{"compound": "Nb2WIrO8 (niobium tungsten iridium oxide)", "space_group": "#44", "method": "r²SCAN", "heat of formation [eV/atom]": -2.20}
{"compound": "V-Nb-Ga compound V2NbGa2", "space_group": "#127", "method": "optB88-vdW", "remark": "doubtful: it includes the strain energy of another functional's geometry", "heat of formation [eV/atom]": -0.16}
{"compound": "V3GaC (vanadium gallium carbide)", "space_group": "#63", "method": "PET-MAD-S 1.6 (machine-learned potential)", "heat of formation [eV/atom]": -0.49}
{"compound": "Sc2TiZnN (scandium titanium zinc nitride)", "space_group": "#123", "method": "MS-B86bl", "heat of formation [eV/atom]": -0.89}
{"compound": "CsMg4N2As", "space_group": "#123", "method": "r²SCAN", "heat of formation [eV/atom]": -0.57}
{"compound": "MgZnSn2Sb4 (magnesium zinc tin antimonide)", "space_group": "#82", "method": "PET-OMAD-S (machine-learned potential)", "heat of formation [eV/atom]": -0.05}
{"compound": "U-Ni-Ag-Sn compound U2NiAgSn2", "space_group": "#187", "method": "HSE06", "remark": "doubtful: it includes the strain energy of another functional's geometry", "heat of formation [eV/atom]": -0.32}
{"compound": "C52H46Se4", "space_group": "#2", "method": "r²SCAN+D3(BJ)", "heat of formation [eV/atom]": 0.00}
{"compound": "stishovite (SiO2)", "space_group": "#136", "method": "vdW-DF2", "heat of formation [eV/atom]": -2.68, "measured": "formation enthalpy -874.4 kJ/mol (stishovite, 298 K)"}
{"compound": "MgCdSn2O4", "space_group": "Pmm2", "method": "r²SCAN+D3(BJ)", "heat of formation [eV/atom]": -1.58}
{"compound": "Ag12In3Au", "space_group": "Fmm2", "method": "AM05", "remark": "doubtful: it includes the strain energy of another functional's geometry", "heat of formation [eV/atom]": -0.07}
{"compound": "Co-Cu compound CoCu", "space_group": "#221", "method": "PET-OMat-S (machine-learned potential)", "heat of formation [eV/atom]": 0.26}
{"compound": "ordered Mo0.75W0.25S3", "space_group": "#8", "method": "r²SCAN+rVV10", "heat of formation [eV/atom]": -0.39}
{"compound": "RbCuInF6 (rubidium copper indium fluoride)", "space_group": "#149", "method": "SevenNet-l3i5 (machine-learned potential)", "heat of formation [eV/atom]": -2.31}
{"compound": "RbCoC4O4", "space_group": "#82", "method": "BEEF-vdW", "remark": "doubtful: it includes the strain energy of another functional's geometry", "heat of formation [eV/atom]": -0.94}
{"compound": "TiCo2Ge", "space_group": "Pm-3m", "method": "PET-OMat-S (machine-learned potential)", "heat of formation [eV/atom]": -0.35, "measured": "TiCo2Ge (Fm-3m): formation enthalpy -237.2 kJ/mol (powder, 298 K, high-temperature direct synthesis calorimetry)"}
{"compound": "HfTi4N5", "space_group": "I4/mmm", "method": "BEEF-vdW", "remark": "doubtful: it includes the strain energy of another functional's geometry", "heat of formation [eV/atom]": -1.64}
{"compound": "HfTi2VO8 (hafnium titanium vanadium oxide)", "space_group": "#21", "method": "LDA", "remark": "doubtful: it includes the strain energy of another functional's geometry", "heat of formation [eV/atom]": -3.30}
{"compound": "MgCd2ZnO4", "space_group": "Pmm2", "method": "rev-vdW-DF2", "heat of formation [eV/atom]": -1.33}
{"compound": "C6H8I2N2Ni", "space_group": "#13", "method": "rVV10", "heat of formation [eV/atom]": -0.21}
{"compound": "Ta-Ir-Co-Ni compound Ta2IrCo3Ni2", "space_group": "#65", "method": "r²SCAN", "heat of formation [eV/atom]": -0.30}
{"compound": "Hf3Co", "space_group": "Cmcm", "method": "AM05", "remark": "doubtful: it includes the strain energy of another functional's geometry", "heat of formation [eV/atom]": -0.23}
{"compound": "SnTeS4", "space_group": "#10", "method": "LDA", "remark": "doubtful: it includes the strain energy of another functional's geometry", "heat of formation [eV/atom]": -0.28}
{"compound": "Lu9ZnGa2", "space_group": "Cmmm", "method": "r²SCAN", "heat of formation [eV/atom]": -0.27}
{"compound": "Y-Rh-Zn compound YRhZn4", "space_group": "#216", "method": "r²SCAN+rVV10", "heat of formation [eV/atom]": -0.53}
{"compound": "Rb2SrCdBi2", "space_group": "P-4m2", "method": "r²SCAN", "heat of formation [eV/atom]": -0.68}
{"compound": "C9H11NO3", "space_group": "#1", "method": "rVV10", "heat of formation [eV/atom]": -0.35}
{"compound": "Co4NiVS8 (cobalt nickel vanadium sulfide)", "space_group": "#160", "method": "PET-OMat-S (machine-learned potential)", "heat of formation [eV/atom]": -0.54}
{"compound": "Ta4C5", "space_group": "I4/m", "method": "RPA@r²SCAN", "heat of formation [eV/atom]": -0.21}
{"compound": "YFeGe2 (yttrium iron germanide)", "space_group": "#63", "method": "HSE06", "heat of formation [eV/atom]": -0.15}
{"compound": "Hf-Fe-Al compound HfFe2Al", "space_group": "#221", "method": "PET-OMat-S (machine-learned potential)", "heat of formation [eV/atom]": -0.31}
{"compound": "CuSn3O4 (copper tin oxide)", "space_group": "#107", "method": "SevenNet-0 (machine-learned potential)", "remark": "not the ground state; doubtful: it includes the strain energy of another functional's geometry", "heat of formation [eV/atom]": -1.11}